Calculated properties

With r2SCAN+rVV10, we obtain for TlMoSe2 (P63/mmc) a bulk modulus of 51 GPa.

With r²SCAN, we obtain for triclinic TaW$_{2}$MoTcO$_{15}$ (P$\bar{1}$, No. 2) a bulk modulus of 24 GPa.

Calculations on Na3Cd2TaO6 (C2/m) with r2SCAN+rVV10 yield a bulk modulus of 99 GPa.

With r2SCAN+rVV10, we obtain for trigonal CsCaGeTe$_{3}$ (P$\bar{3}$1m, No. 162) a bulk modulus of 24 GPa.

Calculations on Na2MgAl10O16F2 (P3m1) with r²SCAN yield a bulk modulus of 118 GPa.

With PBEsol, we obtain for WPtAg (P4/nmm) a bulk modulus of 214 GPa.

With r²SCAN, we obtain for rhombohedral KZr$_{3}$O$_{2}$N$_{2}$ (R$\bar{3}$m, No. 166) a bulk modulus of 160 GPa.

With r²SCAN, we obtain for BaSr3Ag4 (Pm) a bulk modulus of 29 GPa.

Calculations on triclinic CeHf$_{7}$O$_{16}$ (P1, No. 1) with r²SCAN yield a bulk modulus of 212 GPa.

Measurements on VO2 (monoclinic M1, P21/c) find a bulk modulus of 194 GPa (single crystal, 300 K, single-crystal XRD equation of state). With r²SCAN, we obtain for paramontroseite vanadium dioxide a bulk modulus of 90 GPa.

Calculations on rhombohedral Rh$_{7}$Ga$_{2}$As$_{3}$ (R$\bar{3}$m, No. 166) with r2SCAN+rVV10 yield a bulk modulus of 195 GPa.

With r2SCAN+rVV10, we obtain for trigonal Ac$_{2}$O$_{2}$S (P$\bar{3}$m1, No. 164) a bulk modulus of 98 GPa.

As measured, MgSiO3 (Pbca) has a bulk modulus of 107.8 GPa (enstatite, 298 K, adiabatic, Voigt-Reuss-Hill average). With r²SCAN, we obtain for enstatite (magnesium metasilicate) a bulk modulus of 109 GPa.

Calculations on tetragonal Mg$_{9}$PdSi$_{10}$P$_{20}$ (I$\bar{4}$, No. 82) with r²SCAN yield a bulk modulus of 80 GPa.

With r2SCAN+rVV10, we obtain for monoclinic AuSbO$_{4}$ (P2/m, No. 10) a bulk modulus of 74 GPa.

Calculations on monoclinic SrLaTiN$_{3}$ (C2/c, No. 15) with r²SCAN yield a bulk modulus of 100 GPa.

Calculations on orthorhombic NaCdInI$_{2}$Br$_{2}$ (Pnma, No. 62) with r²SCAN yield a bulk modulus of 10 GPa.

Calculations on trigonal AlSi$_{4}$C$_{4}$N (P3m1, No. 156) with r²SCAN yield a bulk modulus of 223 GPa.

In experiments on CaSe (Fm-3m), the bulk modulus is 52 GPa (298 K, isothermal). With r2SCAN+rVV10, we obtain for rock-salt calcium selenide a bulk modulus of 54 GPa.

With r²SCAN, we obtain for RuPt (P4/mmm) a bulk modulus of 298 GPa.

Calculations on Ba3HfTi2N6 (C2/m) with r²SCAN yield a bulk modulus of 110 GPa.

With r2SCAN+rVV10, we obtain for chalcopyrite silver aluminum telluride a bulk modulus of 50 GPa.

With r²SCAN, we obtain for rhombohedral Ca$_{2}$BiTaO$_{6}$ (R3, No. 146) a bulk modulus of 120 GPa.

Calculations on orthorhombic Ir$_{3}$Si$_{4}$ (Pnma, No. 62) with r²SCAN yield a bulk modulus of 217 GPa.